At the rev-vdW-DF2 level, lanthanum bismuth selenide (LaBi₂Se) in Cmcm, orthorhombic shows a density of 8.39 g/cm³, a decomposition energy (negative if stable) of 110 meV atom⁻¹ and an electronic DOS g(EF) of 0.30 per eV per atom. At the r2SCAN+rVV10 level, Li2SrGeTe4 in I-42m shows a density of 4.72 g/cm³, a decomposition energy (negative if stable) of 6 meV atom⁻¹ and a cohesive energy of 3.37 eV atom⁻¹. At the r2SCAN+rVV10 level, Hg₃Cd₄O₆(OH)Cl in C2/m, monoclinic shows a density of 8.20 g/cm³, a decomposition energy (negative if stable) of 26 meV atom⁻¹ and a cohesive energy of 2.92 eV atom⁻¹. According to r2SCAN meta-GGA, ordered HfGa₀.₅Al₀.₅ in I4₁md, tetragonal has an average energy of a set of vacancies of 2.57 eV. At the r2SCAN+rVV10 level, potassium magnesium hafnium telluride (K₂MgHfTe₄) in P2/m, monoclinic shows a density of 5.14 g/cm³, a decomposition energy (negative if stable) of 4 meV atom⁻¹ and a cohesive energy of 3.68 eV atom⁻¹. According to r2SCAN+U, lithium manganese oxide (Li₆MnO₄) in P4₂/nmc, tetragonal has an enthalpy of formation of -2.02 eV atom⁻¹. According to r2SCAN meta-GGA, thallium titanium fluoride (Tl₂TiF₆) in P-3m1, trigonal has an average surface energy of the equilibrium crystal shape of 0.16 J m-2, a surface area fraction of the dominant form on the equilibrium crystal shape of 47 %, an equilibrium crystal shape (ECS) flatness of 1.07, an equilibrium crystal shape (ECS) elongation of 1, an equilibrium morphology sphericity of 0.91 and a ΔEf (5 nm particle) of -2.978 eV atom⁻¹. At the r2SCAN+DMFT at 600 K with a fixed double counting, paramagnetic level, iron cobalt gallium telluride (Fe₂Co₂GaTe) in P-6, hexagonal (double counting: fixed, kelvin: 600) shows a band gap of the paramagnetic state from DMFT of 0.0 eV, a maximum persistent local moment μ_loc (one Cartesian component, paramagnetic DMFT) of 2.07 Bohr magnetons and a highest DMFT-calculated instantaneous local moment along the quantization axis of 2.48 Bohr magnetons. According to r2SCAN meta-GGA, cobalt nickel telluride (Co₁₂Ni₉Te₄) in Cmcm, orthorhombic has a largest local moment of 2.09 Bohr magnetons, a saturation magnetization of 0.89 T, a magnitude of the spin polarisation of the Fermi-level density of states of 33 % and a FM stabilisation energy against the most favourable competing order of 15 meV per magnetic atom. According to r2SCAN meta-GGA, hafnium tantalum nitride (Hf₅Ta₃N₁₂) in I2₁3, cubic has an enthalpy of formation of -1.57 eV atom⁻¹. Experimentally, HgTe (F-43m) has a volume of 33.85 Å³/atom (diffraction). According to r2SCAN+rVV10, cinnabar-type HgTe has a volume of 31.0 Å3/atom. At the r2SCAN meta-GGA level, intermetallic Zr₂MnZn in Fm-3m, cubic shows an enthalpy of formation of -0.09 eV atom⁻¹. At the r2SCAN meta-GGA level, bismuth indium selenide (Bi₂In₁₃Se₂₁) in R-3, rhombohedral shows a modulus of elasticity in shear of 10 GPa and a Young's modulus of 24 GPa. According to r2SCAN+rVV10, sodium vanadium tungsten selenide (Na₅VWSe₈) in C2, monoclinic has a volume of 26.8 Å3/atom. At the r2SCAN meta-GGA level, ScGaO3 in R-3 shows an incompressibility of 209 GPa. At the r2SCAN meta-GGA level, Rh3CuGa6 in P3m1 shows a volume of 15.3 Å3/atom. At the r2SCAN meta-GGA level, copper selenide (Cu₇Se₄) in Pnma, orthorhombic (temperature: 600, phases: crystal) shows a V_cryst (AIMD, 600 K) of 17.88 Å3/atom. At the r2SCAN meta-GGA level, the (11-2) face of CaSn(PO₄)₂ in C2/m, monoclinic shows a specific surface energy of 0.82 J m-2. According to r2SCAN meta-GGA, AgGe₂₀O₃₆ in P-1, triclinic has a net spin moment of 0.00 μ_B/atom. According to r2SCAN+rVV10, Na₇O₃(OH) in Cmc2₁, orthorhombic has an incompressibility of 42 GPa. According to r2SCAN+rVV10, the (001) face of beta-UO₂(OH)₂ has a VBM depth below vacuum of 7.53 eV. According to r2SCAN meta-GGA, intermetallic CaScNiGa₃ in I-4m2, tetragonal has a net spin moment of 0.00 μ_B/atom. At the r2SCAN+rVV10 level, Ag6Ge2SiS9 in Cc shows a volume of 20.7 Å3/atom. According to r2SCAN meta-GGA, the (001) surface of Fe6AlGe in Pmmn (slab: large) has an E_ads(O) from r2SCAN of -0.82 eV.